First-principles data

WC run on ordered Ta₁.₅Nb₀.₅O₅ (Amm2) finished: calculated E_gap = 2.7 eV
GGA-PBE run on molybdenum finished: cell volume per atom = 16 A^3/atom [experiment: volume = 15.57 Å³/atom (diffraction)]
PET-OMat-S (machine-learned potential) run on Pd₂NiSi₆ (I4/mmm) (remark: without LO-TO splitting) finished: top zone-centre optical mode = 345 cm^-1
PBE+U run on Ca₃GdNiO₆ (R-3c) finished: formation enthalpy = -2.8 eV atom⁻¹
GFN1-xTB (tight binding) run on ordered Sn₀.₅Ge₀.₂₅Si₀.₂₅ (Pmm2), (100) biaxial strain, ε = +0.75% finished: strain energy Es = 1.050 meV/atom, mean biaxial stress (tension positive) = 0.682 GPa
DFT-LDA run on TaTiO₄ (P-42₁m) (remark: doubtful: it includes the strain energy of another functional's geometry) finished: formation enthalpy = -3.4 eV atom⁻¹
PBE+D3(BJ) run on Mo2SSe3 (P-6m2) finished: directional harmonic mean hole mass ⟨1/mh*⟩⁻¹ = 1.099 m_e
GGA-PBE run on HfVSe₂Te₂, free-standing 2D crystal, uniaxially strained by +2% along a shortest lattice vector, transverse dimensions unchanged finished: density of states N(E) averaged over approximately EF ± 0.2 eV = 0.563 states/eV per atom, spin polarization near the Fermi level = 73.97 %, maximum spin magnetic moment on a single atom = 1.444 μB, strain energy Es = 2.508 meV/atom, 2D uniaxial stress σ (positive in tension) = 0.953 N/m
PBEsol+D3(BJ) run on LuGaSn (Imma), 3 GPa finished: calculated E_gap = 0.0 eV
GGA-PBE run on TaSi (Cmmm) finished: density of states N(E) averaged over approximately EF ± 0.2 eV = 0.417 states/eV per atom, mean carrier speed at the Fermi energy = 8.190 10⁵ m/s
GGA-PBEsol run on Sn₂WSiO₈ (R3m), 2 GPa finished: cell volume per atom = 26 A^3/atom
revPBE+D3(BJ) run on Zn₃SSeTe (Cm) finished: cell volume per atom = 24 A^3/atom
GGA-PBE run on HfTaMoC₃ (C2/c), +2% [010] uniaxial strain finished: maximum first-shell C–neighbour separation r_max = 2.306 Å, mean transverse strain ε_trans = -0.500 %
PW91 run on Pt₂PdNiSi₄ (Pm) (remark: doubtful: it includes the strain energy of another functional's geometry) finished: formation enthalpy = -0.6 eV atom⁻¹
PET-OMAD-S (machine-learned potential) run on NbWC (P3m1) finished: bulk elastic modulus = 250 GPa
PET-OMAD-S (machine-learned potential) run on ordered ScSbSe₀.₅Te₂.₅ (Cm) finished: G_VRH = 16.44 GPa, Young's modulus (Voigt–Reuss–Hill average) = 40.23 GPa
r²SCAN run on perovskite-type GdRh₃B finished: cell volume per atom = 15 A^3/atom [experiment: volume = 14.64 Å³/atom (diffraction)]
r²SCAN run on FePt2Ni (P4/mmm) finished: density of states N(E) averaged over approximately EF ± 0.2 eV = 0.576 states/eV per atom, mean carrier speed at the Fermi energy = 4.318 10⁵ m/s, spin polarization near the Fermi level = -53.55 %, maximum spin magnetic moment on a single atom = 3.462 μB
AM05 run on Ga₂AsBi (P-4m2), -2.25% equibiaxial strain in (110), other strain components zero (remark: without LO-TO splitting) finished: top zone-centre optical mode = 241 cm^-1
GGA-PBE run on AlB2-type titanium diboride (P6/mmm) finished: mass density = 4.500 g/cm^3, average nearest-neighbour interatomic distance = 1.960 Å, lattice parameter a = 3.031 Å, lattice parameter c = 3.224 Å, mean distance d_avg of the 12 nearest atoms from the Ti site = 2.379 Å [experiment: density = 4520 kg/m³ (hexagonal), a = 3.028, c = 3.228 Å]
r²SCAN run on ordered ZnS₀.₇₅Se₀.₂₅ (Pm) finished: cell volume per atom = 20 A^3/atom
PET-OMat-S (machine-learned potential) run on Ag₃CuIn₂Sn₂ (Pm) finished: wavenumber of the lowest-lying optical phonon at the Brillouin zone centre (negative if imaginary) = 37.89 cm^-1
GGA-PBEsol run on Pb₃STe₂ (I4/mmm), +1.2% [001] uniaxial strain finished: lattice parameter a = 4.447 Å, lattice parameter c = 18.98 Å, mass density = 8.039 g/cm^3, average nearest-neighbour interatomic distance = 3.049 Å, minimum first-shell distance around Te = 3.156 Å, maximum first-shell Te–neighbour separation r_max = 3.330 Å
GGA-PBEsol run on WC-type vanadium nitride, 9 GPa finished: mass density = 6.608 g/cm^3, average nearest-neighbour interatomic distance = 2.027 Å, shortest interatomic distance involving V = 2.027 Å [experiment: VN (cubic, Fm-3m) at ambient pressure: density = 6.11 g/cm³]
GGA-PBEsol run on CaZn₂P₂ (P-3m1), -3% [0001] uniaxial strain (remark: doubtful) finished: static dielectric constant ε0 = 18
rVV10 run on NbPtSe₄ (P2/m) finished: cell volume per atom = 23 A^3/atom
GGA-PBEsol run on CoAuAg2 (Pmm2), no spin finished: lattice parameter a = 2.742 Å, unit-cell edge length b = 4.638 Å, lattice parameter c = 4.749 Å, mass density = 12.97 g/cm^3, average nearest-neighbour interatomic distance = 2.704 Å
PBE0@PBE run on ordered In₀.₂₅Ga₀.₂₅Al₀.₅N (I-4), -1.2% [100] uniaxial strain finished: calculated minimum direct energy gap = 4.096 eV
DFT-LDA run on Mn5Co3N2 (Pmm2) (remark: doubtful) finished: formation enthalpy = -0.2 eV atom⁻¹
LAK run on LaFeS3 (R3m) finished: net magnetization = 0.0 μB/atom
GGA-PBE run on Er₂PrMn₁₂ (Immm) finished: cell volume per atom = 15 A^3/atom
HSE06@PBE run on strontium stannate (P4/mbm) finished: calculated E_gap = 2.8 eV [experiment: SrSnO3 (Pnma): optical gap = 3.88 eV (298 K, direct allowed, undoped sample, UV-visible absorption)]